Simulation summary

Formula  Symmetry  Theory  Remark  Volume [Å^3/atom]  measured
Th$_{4}$O$_{4}$SeS$_{3}$  I4mm, #107  SevenNet-0 (machine-learned potential)  -  18.4  -
CoNiAl$_{2}$  P4/mmm, #123  PBEsol  -  11.5  -
Ca2SeO  P4/mmm  RPBE+D3  -  21.4  -
β-Mn$_{2}$V$_{2}$O$_{7}$  -  PET-OMat-S (machine-learned potential)  not the ground state  13.3  volume 12.85 Å³/atom (diffraction)
Sc$_{2}$Ni$_{2}$Sn  P4/mbm, #127  PET-OMat-S (machine-learned potential)  -  17.1  volume 17.00 Å³/atom (diffraction)
MoSeTe  R3m, #160  LDA  -  22.0  -
Al$_{2}$ZnO$_{4}$ spinel  Fd$\bar{3}$m, #227  MACE-MPA-0 (machine-learned potential)  -  9.8  volume 9.46 Å³/atom (diffraction)
K$_{2}$NaTaNb$_{2}$O$_{9}$  Pm, #6  PBEsol  -  12.6  -
AgAl  R$\bar{3}$m, #166  EAM (force field)  -  16.7  volume 17.18 Å³/atom (diffraction)
Hf5CPN3  Cm  PBE  -  13.1  -
Hf4AgZnAl6  C2/m  PBE  -  17.4  -
NbSe$_{2}$  P6$_{3}$/mmc, #194  optB88-vdW  -  22.6  volume 21.44 Å³/atom (diffraction)
ScGaBi$_{2}$O$_{6}$  R3, #146  WC  -  12.9  -
HfTiN  Cmmm, #65  PBEsol  -  13.5  -
SrPbHfTiO6  I-4  MACE-MPA-0 (machine-learned potential)  -  13.2  -
ordered LiMg$_{0.25}$Hg$_{0.75}$  Im$\bar{3}$m, #229  MACE-MPA-0 (machine-learned potential)  -  18.3  -